- Sc3GeSe2 (Immm), (105) surface: DFT-r2SCAN work function Φ 3.28 eV
- NbVSnC (P3̄m1), spin-paired calculation: DFT-r2SCAN bulk elastic modulus 159 GPa
- NaHf₂VF₁₁ (C2/m): r2SCAN+U cell volume per atom 14.3 Å^3/atom; vs lab value: volume 14.25 Å³/atom (diffraction)
- two-layer pseudowollastonite (CaSiO₃) (C2/c): DFT-r2SCAN net spin moment 0.00 μ_B/atom
- ZnFe(CO₃)₂ (R3̄): r2SCAN+U net spin moment 0.00 μ_B/atom
- YBi3O6 (R-3): DFT-r2SCAN ΔE_f -1.86 eV per atom
- orthorhombic MgSiN2 (Pna21): AFQMC on the volume (with the RPA's size correction) B_0 (AFQMC) 188.5 GPa, volume from auxiliary-field quantum Monte Carlo 10.66 Å^3/atom, ΔV/V (AFQMC − DFT) 0.6 %; vs lab value: bulk modulus 184 GPa (powder)
- Ba₃Y₄O₉ (R32): r2SCAN+rVV10 cell volume per atom 16.9 Å^3/atom
- Hg₂PI (Pnma): HSE06+D3 calculated energy gap 2.19 eV
- ZrSe3 (P21/m), carriers: electrons: DFT-HSE06 minimum eigenvalue of the electron effective mass tensor at the HSE06 level 0.12 m₀, largest principal electron effective mass (HSE06) 7.36 m₀, assured DOS mass m_d* for electrons from HSE06 1.27 m₀, electron complexity factor (HSE06) 9.1, assured electron complexity factor (HSE06) 7.7, HSE06 minimum direct CB1–CB2 splitting near the CBM 0.19 eV
- AlCr₂S₄ (Fd3̄m): DFT-r2SCAN bulk elastic modulus 89 GPa
- Ni(N2H5)2(SO4)2 (P-1): r2SCAN+rVV10 shear modulus G 21 GPa, Young's modulus E 55 GPa